Formula	Symmetry	experiment	Theory	Volume [Å³ per atom]
Cu2CdSnS2Se2	Amm2	-	r2SCAN meta-GGA	23
wurtzite HgTe	P6_3mc, #186	HgTe (F-43m): volume 33.85 Å³/atom (diffraction)	Stillinger-Weber (force field)	34
CsGeO6Cl	P312, #149	-	MACE-MPA-0 (machine-learned potential)	16
In4Al2NSb5	Pm, #6	-	r2SCAN meta-GGA	29